HSE06+D3 predicts that C20H17ClN2O4 (P1) has a unit-cell edge length a of 5.516 Å, a b lattice parameter of 8.984 Å, a lattice parameter c of 9.366 Å, a calculated density of 1.480 g/cm³, a ⟨dNN⟩ of 1.159 Å and a smallest first-neighbour distance of hydrogen of 1.030 Å. When it is measured, a = 5.711, b = 9.011, c = 9.451 Å (single crystal, 296 K, single-crystal X-ray diffraction, on the paper's own axes).